r2SCAN+D3(BJ) gives C4Cl3CoO4Pb (space group R3, No. 146) (in the unit cell of C4Cl3CoO4Ge) (remark: doubtful) a harmonic average of the effective mass of holes over crystal directions of 5.769 m0.

HSE06+BSE predicts that NbLi3O4 (space group P2/c, No. 13) has an EB of the lowest-lying direct exciton of 1.382 eV, a lowest bright exciton energy of 4.496 eV and a real part of the complex refractive index at 589 nm with excitonic effects of 2.027.

BLYP predicts that AuInGa4Se8 (space group P-42m) has an E_f of -0.55 eV atom⁻¹.

MACE-MPA-0 (machine-learned potential) predicts that ScPt5As (space group P4/mmm) has an elastic tensor component C44 of 64.89 GPa, a Poisson's ratio νH in the Hill approximation of 0.348, a vL (polycrystal) of 4.205 km/s, a polycrystalline shear wave velocity of 2.031 km/s and a Debye temperature from elastic wave velocities of 266.9 K.

HSE06 gives CuPtWNb (space group Pmm2, No. 25) (at 16 GPa) a V/N of 14.1 A^3/atom.

MEAM (force field) predicts that NiCoFe5Mn (space group Immm, No. 71) ((001) in-plane biaxial strain of +1.5%) has a V/N of 11.8 A^3/atom.

optB88-vdW gives Cu2Sb-type AlMnGe (uniaxial strain ε = -1% along [100]) a D(E) averaged from about 0.2 eV below to about 0.2 eV above EF of 0.536 states/eV per atom, a spin polarization ratio near the Fermi energy of -51.41 % and a largest atomic spin magnetic moment of 1.745 μB. Experiment gives unstrained AlMnGe (P4/nmm) an ordered moment of 1.4 μB (powder, for Mn, neutron diffraction).

PET-OMAD-S+D3(BJ) (machine-learned potential) gives TeSe3O8 (space group Pm, No. 6) a V/N of 13.7 A^3/atom.

PBEsol gives Re3Ge (space group Pm-3n, No. 223) a V/N of 14.5 A^3/atom.

BKS (force field) predicts that SiO2 (space group P6222) (-0.8% uniaxial strain along [0001]) has a V/N of 13.8 A^3/atom. Measurements on unstrained SiO2 (P6222) find a volume of 13.23 Å³/atom (diffraction).

r2SCAN gives hexagonal CdS (uniaxial strain ε = -0.5% along [1-100]) a calculated electronic band gap of 1.61 eV. Experimentally, unstrained CdS (greenockite, P63mc) has a band gap of 2.4 eV.

PBEsol+D3 predicts that Ar (space group Im-3m, No. 229) (at 2 GPa) has a V/N of 27.9 A^3/atom.